Calculated properties

With PBE+rVV10L, we obtain for La3Pb7 (100) [Cmmm] (9.5 Å thick film) an E_vac − E_F of 3.58 eV.
With rVV10, we obtain for the (110) surface of Mn2CdSi [P4/mmm] (7.7 Å film) a magnetization M of 1.19 Bohr magnetons per atom.
With GGA-PBE, we obtain for a neutral Al vacancy in AlInSe4Zn [I-4] (calculated in a cell of 35 atoms) (remark: doubtful: the moment doesn't fit the electron count, so bands are partly filled on this k-mesh) a net spin magnetization integrated over the cell of 1.252 μ_B and a largest atomic spin magnetic moment of 0.145 μ_B.
Calculations on AgIn2Li2 [R3m] with GGA-PBE yield an average DOS within approximately ±0.4 eV of the Fermi level of 0.237 states/eV per atom.
Calculations on AgInSn [Cm] with GGA-PBE yield an average DOS within approximately ±0.2 eV of the Fermi level of 0.431 states/eV per atom.
Calculations on a 2D sheet of Mo2S4Se2W with HSE06 hybrid DFT yield an ionization potential (IP) of 6.01 eV.
Calculations on GeSiSn2 (11-20) [R3m] (4.3 Å film with H-terminated surfaces) with PBE+D3 yield an ionization potential (IP) of 4.73 eV.
With GGA-PBEsol, we obtain for Ag2AuMg3Y3 [Amm2] an average DOS within approximately ±0.4 eV of the Fermi level of 0.857 states/eV per atom.
With PW91, we obtain for gamma-BLiO2 (110) (8.9 Å thick film) a theoretical smallest direct gap of 5.705 eV. In the lab, bulk BLiO2 (P21/c) shows an optical gap of 7.56 eV (vacuum-UV transmission cutoff).
With GGA-PBEsol, we obtain for a neutral Co vacancy in Co4HfMo [F-43m] (calculated in a cell of 24 atoms) an average outward movement of the atoms coordinating the defect site of -0.001 Å and a maximum host-atom displacement Δr_max of 0.172 Å.
With GGA-PBEsol, we obtain for a Ni atom occupying a Ge lattice site in GeSi3Ti4 [Fmmm] (on 1 of 4 sublattice sites) a substitutional energy of -0.36 eV.
Calculations on the (110) surface of TiTaC [Imma] (8.7 Å film) with PET-OMAD-S (machine-learned potential) yield a specific surface energy of 2.34 J/m².
Calculations on CuInSe2 [Pmn21] with PBE+D3 yield a theoretical energy band gap of 0.00 eV. When CuInSe2 (I-42d) is measured, the band gap is 1.04 eV (298 K).
With GGA-PBE, we obtain for the (100) surface of HfNiGe2 [Pmn21] (7.8 Å film) (remark: doubtful: it includes the strain energy of another functional's geometry) a specific surface energy of 1.15 J/m².
Calculations on covellite CuS [P63/mmc] with BLYP yield a volume per atom of 18.7 Å3/atom. In experiments on it, the volume is 17.01 Å³/atom (diffraction).
With GGA-PBEsol, we obtain for Co substituting for Ru in RuB2 [Pmmn] (1 in 8) a substitutional energy of 0.74 eV.
With GGA-PBEsol, we obtain for Ge4SSeTe2 [Cm] an E_form of -0.16 eV/atom.
With RPBE, we obtain for B3 OZn (110) (4.9 Å thick film) (remark: doubtful: it includes the strain energy of another functional's geometry) a specific surface energy of 0.76 J/m².
Calculations on a 2D sheet of MoS2Se2W [Pm] (thickness 1 layer) with GLLB-SC yield a directionally averaged hole effective mass (harmonic mean) of 0.491 m₀.
With GGA-PBEsol, we obtain for a thin (110)-oriented layer of NiPt (t_film ≈ 8 Å, surface ∥ parent {100}_cubic) an E_vac − E_F of 5.40 eV.
Calculations on SiC [Cm] with GGA-PBE yield an average DOS within approximately ±0.2 eV of the Fermi level of 0.169 states/eV per atom.
Calculations on a neutral Ta vacancy in Se4TaW [P-6m2] (relative to the pure elements, supercell of 24 atoms) with r2SCAN+rVV10 (remark: doubtful: it includes the strain energy of another functional's geometry) yield a formation energy of 3.99 eV.
Calculations on N2SZr2 [P63/mmc] with PBE0+D3(BJ) yield a theoretical largest energy gap near the Fermi level of 2.155 eV and a theoretical electronic gap between occupied and empty levels of 2.155 eV. When N2SZr2 (P63/mmc) is measured, the optical gap is 2.9 eV (film, nanostructure, 99 nm, ellipsometry).
With PBE0, we obtain for a neutral Pb vacancy (6-fold site) in Pb3ZrTi2O9 [Pm] (30-atom cell) (remark: doubtful) a theoretical largest energy gap near the Fermi level of 2.541 eV.
Calculations on a Cu atom occupying a Zn lattice site (site 2 of 2) in MgO3Zn2 [R3] (on 1 of 8 sublattice sites) with MS2 (remark: doubtful: it includes the strain energy of another functional's geometry) yield a substitutional energy of 2.30 eV.
With GGA-PBE, we obtain for CdHgSSe (11-20) [R3m] (8.4 Å thick film) an electron affinity χ of 4.42 eV.
Calculations on an Al atom occupying a Cd lattice site in zinc-blende CdSe [F-43m] (on 1 of 16 sublattice sites) with PET-OMat-S+D3(BJ) (machine-learned potential) yield a substitutional energy of -0.32 eV.
With PBE+D3(BJ), we obtain for As2Se3 [C2/m] a mean interlayer d-spacing of 6.582 Å.
Calculations on α-O4Sr2V with GGA-PBEsol yield an average DOS within approximately ±0.2 eV of the Fermi level of 0.337 states/eV per atom, a spin polarisation in the vicinity of the Fermi level of 82.65 % and a largest atomic spin magnetic moment of 0.745 μ_B.
Calculations on the neutral Sn self-interstitial in Ge2N8SiSn3 [Pm] (calculated in a cell of 28 atoms) with HSE06@PBE yield a theoretical largest energy gap near the Fermi level of 1.481 eV and a theoretical electronic gap between occupied and empty levels of 0.452 eV.
With PW91, we obtain for Ag3Al6Nb4Si3 [Pmm2] an average DOS within approximately ±0.4 eV of the Fermi level of 0.423 states/eV per atom.
With GGA-PBE, we obtain for MnP-type PdGe [Pnma] a unit-cell parameter a of 5.876 Å, a lattice parameter b of 3.558 Å, a c-axis lattice parameter of 6.347 Å, a D_calc of 8.963 g/cm³, an average nearest-neighbor distance of 2.522 Å and a shortest interatomic distance d_min of 2.522 Å. Measurements on it find a = 5.8, b = 3.5 Å (powder, X-ray diffraction, on the paper's own axes).